DFT results

HgCl2 (mercury dichloride) in Pnma, #62, on the r2SCAN+rVV10 structure
functional: QSGW with the vertex
calculated band gap: 5.63 eV
lab value: band gap = 4.4 eV

Cs2ZnSn3Se8 in P212121, on the r2SCAN+rVV10 structure
functional: HSE06
calculated band gap: 2.01 eV
lab value: band gap = 2.12 eV (orthorhombic)

monoclinic lanthanum orthophosphate
functional: B3LYP
calculated band gap: 7.50 eV
lab value: optical gap = 8.0 eV (host exciton creation energy near 10 K)

lorandite (TlAsS2), on the r2SCAN+rVV10 structure
functional: HSE06
calculated band gap: 2.18 eV
lab value: band gap = 1.8 eV (lorandite)

Cs2ZnGe3Se8 in P212121
functional: r²SCAN0
calculated band gap: 3.37 eV
lab value: band gap = 2.31 eV (orthorhombic)

Nowotny–Juza lithium zinc phosphide, on the r2SCAN structure
functional: PBE0
calculated band gap: 2.54 eV
lab value: band gap = 2.04 eV (optical measurement at room temperature)

SnBaS2 in P21/c, #14, on the r2SCAN+rVV10 structure
functional: PBE0
calculated band gap: 3.02 eV
lab value: band gap = 2.4 eV (monoclinic)

ZnAs (zinc monoarsenide) in Pbca, #61
functional: optB86b-vdW
calculated band gap: 0.25 eV
lab value: band gap = 0.9 eV (diffuse reflectance)

trirutile cobalt(II) antimonate
functional: BLYP
calculated band gap: 0.00 eV
lab value: optical gap = 1.82 eV (powder, UV-visible spectroscopy)

TlPbI3 (thallium lead triiodide) in Cmcm, #63, on the r2SCAN+rVV10 structure
functional: r²SCAN0
calculated band gap: 3.64 eV
lab value: band gap = 2.25 eV (single crystal)

GaDy4SbS9 in Aea2, #41
functional: HSE06
remark: 4f levels left out
calculated band gap: 3.15 eV
lab value: band gap = 2.58 eV (orthorhombic)

K2CeP2O8 in I41/amd, #141
functional: HSE06
calculated band gap: 3.27 eV
lab value: K2CeP2O8 (P21/c): band gap = 2.46 eV (optical absorption)